First-principles data

hexagonal MnCoGe / hybrid DFT (HSE06) (remark: without LO-TO splitting) / highest Γ-point phonon frequency 269 cm-1
SrCu2 (#191) / BEEF-vdW / ΔH_f -0.14 eV atom⁻¹
Cd9InSb2 (#164) / MACE-MPA-0 (machine-learned potential) (remark: without LO-TO splitting) / highest Γ-point phonon frequency 126 cm-1
Ag4S3O3 (#1) / hybrid DFT (HSE06) (remark: doubtful) / directionally averaged hole effective mass (harmonic mean) 1.668 mₑ
ordered Ge0.4Sn0.6 (#160) / DFT (PBEsol) (remark: without LO-TO splitting) / highest Γ-point phonon frequency 221 cm-1
Mg3Ni2Cu (#65) / DFT (PBEsol) / calculated band gap E_g 0.00 eV
La7Al (#225), fixed La7In cell / hybrid DFT (HSE06) / calculated band gap E_g 0.00 eV
LaTi2Ge4 (I4/mmm) / SCAN (remark: doubtful: it includes the strain energy of another functional's geometry) / ΔH_f -0.56 eV atom⁻¹
VPd (P4/mmm) / HISS+SOC / Debye temperature from elastic wave velocities 407.6 K
Zr4CuZn (#123) / hybrid DFT (HSE06) / lowest Γ-point phonon frequency excluding acoustic modes (imaginary reported as negative) 77.86 cm-1
ZrCl4 (#121), P = 4 GPa / DFT-LDA / lowest Γ-point phonon frequency excluding acoustic modes (imaginary reported as negative) 77.59 cm-1
Cu2Se (#224) / DFT-LDA / average volume per atom 22.4 Å³/atom [observed: Cu2Se (F-43m): volume = 16.60 Å³/atom (diffraction)]
Mg2TiGa (P4/mmm) / hybrid DFT (HSE06) / lowest Γ-point phonon frequency excluding acoustic modes (imaginary reported as negative) 164.9 cm-1
Ca2CdO3 (#164) / DFT (r2SCAN) / ΔH_f -2.60 eV atom⁻¹
ordered Ge0.5Si0.5O2 (#65), P = 9 GPa / DFT (r2SCAN) / cell parameter a 5.978 Å / unit-cell parameter b 6.037 Å / lattice parameter c 2.759 Å / D_calc 5.495 g/cm^3 / average nearest-neighbor distance ⟨d_NN⟩ 1.785 Å / shortest Si nearest-neighbour distance 1.767 Å
Mn2Co3Tl (Cmmm), on the lattice of Mn2Co3Al / HISS / calculated band gap E_g 0.00 eV